Calculated properties

r2SCAN meta-GGA run on AgRuTaO5 (P21/c) finished: net magnetic moment μ = 0.00 μB/atom
r2SCAN+rVV10 run on BiCuVO6 (P-1) finished: maximum on-site magnetic moment = 0.56 μB, magnetisation μ0M = 0.00 T, energetic preference for ferromagnetism over the lowest-lying alternative ordering = -10 meV per magnetic atom
r2SCAN meta-GGA run on TiMo4Ga2 (Pmm2) finished: E_f = -0.26 eV/atom
DFT (PBEsol) run on MgCoN (P42/mmc) finished: crystal density = 4.69 g/cm^3, decomposition energy ΔEd (compound minus competing phases) = 127 meV/atom, electronic DOS g(EF) = 0.58 per eV per atom
r2SCAN meta-GGA run on V3CoNi2Si3(001) surface (P21/c) finished: E_surf = 2.71 J m-2
r2SCAN meta-GGA run on Sr2FeAuS4 (Pmm2) finished: E_f = -1.39 eV/atom
r2SCAN meta-GGA run on Ra2SiO4 (C2/m) finished: net magnetic moment μ = 0.00 μB/atom
r2SCAN meta-GGA run on MnInAl2 (P42/mnm) finished: net magnetic moment μ = 0.00 μB/atom
r2SCAN meta-GGA run on CaMgO2 (calcium magnesium oxide) (Fd-3m) finished: net magnetic moment μ = 0.00 μB/atom
r2SCAN meta-GGA run on CaHg2O3 (Cmcm) finished: net magnetic moment μ = 0.00 μB/atom
r2SCAN+rVV10 run on TaMnFe3Ge (P63mc) finished: E_f = -0.21 eV/atom
r2SCAN meta-GGA run on Ag3Ge5P6 (I-43m) finished: bulk modulus = 73 GPa
r2SCAN meta-GGA run on TiWN2 (P41) finished: E_f = -1.19 eV/atom
r2SCAN meta-GGA run on Mn2Pd9Cd (P4/mmm) finished: E_f = -0.34 eV/atom
HSE06+D3 run on Sb2SeS2 (Pnma) finished: calculated smallest direct gap = 1.46 eV, crystal density = 5.43 g/cm^3, decomposition energy ΔEd (compound minus competing phases) = 7 meV/atom; vs experimental value: Sb2SeS2 (alloy, Pnma): band gap = 1.42 eV (film, optical transmission)
r2SCAN+rVV10 run on GeSbAsSe5 (Pnma) finished: crystal density = 5.20 g/cm^3, decomposition energy ΔEd (compound minus competing phases) = 12 meV/atom, cohesion energy = 3.16 eV/atom
r2SCAN meta-GGA run on Co3RhPt2 (R32) finished: bulk modulus = 237 GPa
r2SCAN+rVV10 run on Rb3Li3CdCoMnSe6 (C2/m) finished: E_f = -1.18 eV/atom
DFT (PBEsol) run on K2CoP (Amm2) finished: crystal density = 2.80 g/cm^3
r2SCAN meta-GGA run on DyMn2Si2 (I4/mmm) finished: cell volume per atom = 15.7 Å³ per atom
HSE06 hybrid DFT run on Be3Zn3P4 (P-43m) finished: calculated energy band gap = 0.42 eV
r2SCAN meta-GGA run on ScNbN2 (P63/mmc), no spin finished: crystal density = 6.38 g/cm^3, cohesion energy = 6.88 eV/atom
HSEsol run on LiTi(HF2)F4 (P-1) finished: calculated smallest direct gap = 4.32 eV, crystal density = 2.04 g/cm^3, decomposition energy ΔEd (compound minus competing phases) = 44 meV/atom
r2SCAN+rVV10 run on NaZnBi(101) surface (Pnma) finished: E_vac − EF = 3.30 eV
DD-RSH-CAM run on Al2O(P2O7) (Imm2) finished: offset of the lowest direct gap above the band gap calculated with DD-RSH-CAM = 0.08 eV
r2SCAN meta-GGA run on Zr3Ta3Si2B (P-62m), (0001) surface finished: E_surf = 2.54 J m-2
r2SCAN+rVV10 run on Au4(Se2)2(S2O6)Se2 (P-1) finished: net magnetic moment μ = 0.00 μB/atom
r2SCAN+rVV10 run on Ge3Se4 (Fd-3m) finished: E_f = -0.13 eV/atom
GW (G₀W₀@r2SCAN) run on layered alpha-lithium aluminum oxide finished: calculated energy band gap = 10.10 eV
r2SCAN meta-GGA run on zinc-blende cobalt mononitride finished: bulk modulus = 198 GPa
r2SCAN meta-GGA run on Nb2Fe (Cmmm) finished: shear modulus G = 68 GPa, elastic modulus = 179 GPa
r2SCAN meta-GGA run on Sr5V6O18 (Cmmm) finished: shear modulus G = 119 GPa, elastic modulus = 294 GPa